{"formula": "BaTiV2O8", "sg": "P-3m1", "xc": "PET-OMAD-S (machine-learned potential)", "remark": "without LO-TO splitting", "top zone-centre optical mode [cm-1]": 956}
{"formula": "Si3CGe2", "sg": "I-4m2", "xc": "r2SCAN", "remark": "without LO-TO splitting", "top zone-centre optical mode [cm-1]": 588}
{"formula": "Na2BiH", "sg": "I4mm, tetragonal", "xc": "PBEsol", "remark": "doubtful; without LO-TO splitting", "top zone-centre optical mode [cm-1]": 1599}
{"formula": "LiSn2I5", "sg": "C2, monoclinic", "xc": "r2SCAN", "remark": "without LO-TO splitting", "top zone-centre optical mode [cm-1]": 212}
{"formula": "Ga5PAsSb3", "sg": "R3m, rhombohedral", "case": "(10-10)-plane biaxial strain: -1.6%", "xc": "PET-OMAD-S (machine-learned potential)", "remark": "without LO-TO splitting", "top zone-centre optical mode [cm-1]": 350}
{"formula": "Cu2GaAlSe4", "sg": "I-4, tetragonal", "xc": "r2SCAN", "remark": "without LO-TO splitting", "top zone-centre optical mode [cm-1]": 348}
{"formula": "Cu2HgSiS4", "sg": "Pc, monoclinic", "case": "[001], [010] shear strain component = +3%", "xc": "CHGNet 0.3.0 (machine-learned potential)", "remark": "without LO-TO splitting", "top zone-centre optical mode [cm-1]": 382}
{"formula": "Al2SiTe", "sg": "I-42d, tetragonal", "case": "[001], [100] shear strain component = +1.5%", "xc": "PBE0", "remark": "without LO-TO splitting", "top zone-centre optical mode [cm-1]": 477}
{"formula": "In6AlAs6Sb", "sg": "R3m, rhombohedral", "case": "under an applied pressure of 1 GPa", "xc": "PBEsol", "remark": "without LO-TO splitting", "top zone-centre optical mode [cm-1]": 350}
{"formula": "Cu4SSeTe2", "sg": "P3m1, trigonal", "case": "(10-10) biaxial strain, ε∥ = +3%, ε⊥ = 0", "xc": "PBEsol", "remark": "without LO-TO splitting", "top zone-centre optical mode [cm-1]": 256}
{"formula": "CaSb2ZrO6", "sg": "R3, rhombohedral", "xc": "MACE-MPA-0 (machine-learned potential)", "remark": "without LO-TO splitting", "top zone-centre optical mode [cm-1]": 656}
{"formula": "MgGa2Se2Te2", "sg": "C2", "xc": "MACE-MPA-0 (machine-learned potential)", "remark": "without LO-TO splitting", "top zone-centre optical mode [cm-1]": 238}
{"formula": "Ni4MnGe3", "sg": "Im-3m, cubic", "xc": "PBEsol", "remark": "not the ground state; without LO-TO splitting", "top zone-centre optical mode [cm-1]": 258}
{"formula": "YNi2Al3", "sg": "P6/mmm, hexagonal", "xc": "MACE-MPA-0 (machine-learned potential)", "remark": "without LO-TO splitting", "top zone-centre optical mode [cm-1]": 444}
{"formula": "TiAu4", "sg": "I4/mmm, tetragonal", "xc": "PBEsol", "remark": "without LO-TO splitting", "top zone-centre optical mode [cm-1]": 214}
{"formula": "Tl2CdZnF6", "sg": "Fm-3m, cubic", "xc": "PBEsol", "remark": "without LO-TO splitting", "top zone-centre optical mode [cm-1]": 488}
{"formula": "In3Al2N5", "sg": "Imm2", "xc": "r2SCAN", "remark": "without LO-TO splitting", "top zone-centre optical mode [cm-1]": 717}
{"formula": "R-niobium pentoxide", "case": "-3% strain along the [001] axis, no transverse cell relaxation", "observed": "unstrained Nb2O5 (N, C2/m): highest zone-centre phonon = 995 cm⁻¹ (298 K)", "xc": "HSE06", "remark": "without LO-TO splitting", "top zone-centre optical mode [cm-1]": 850}
{"formula": "Rb2LiAsF6", "sg": "Fm-3m, cubic", "xc": "r2SCAN+D3(BJ)-ATM", "remark": "without LO-TO splitting", "top zone-centre optical mode [cm-1]": 473}
{"formula": "Cd3Hg2Zn3S8", "sg": "P3m1, trigonal", "case": "(0001)-plane biaxial strain: -1%", "xc": "HSE06", "remark": "without LO-TO splitting", "top zone-centre optical mode [cm-1]": 337}
{"formula": "potassium niobate (KNbO3)", "sg": "Amm2, orthorhombic", "case": "(010)-plane biaxial strain: +1.6%", "observed": "unstrained KNbO3 (orthorhombic perovskite, Amm2): highest zone-centre phonon = 602 cm⁻¹ (ceramic, 300 K, Raman scattering)", "xc": "PBEsol", "remark": "without LO-TO splitting", "top zone-centre optical mode [cm-1]": 583}
{"formula": "HfSn4S6Se4", "sg": "P3m1, trigonal", "case": "(0001)-plane biaxial strain: +0.75%", "xc": "rVV10", "remark": "without LO-TO splitting", "top zone-centre optical mode [cm-1]": 315}
{"formula": "VSe2", "sg": "R3m", "case": "at 1 GPa", "xc": "rVV10", "remark": "without LO-TO splitting", "top zone-centre optical mode [cm-1]": 318}
{"formula": "ZrIn2", "sg": "Fddd, orthorhombic", "xc": "MACE-MPA-0 (machine-learned potential)", "remark": "without LO-TO splitting", "top zone-centre optical mode [cm-1]": 175}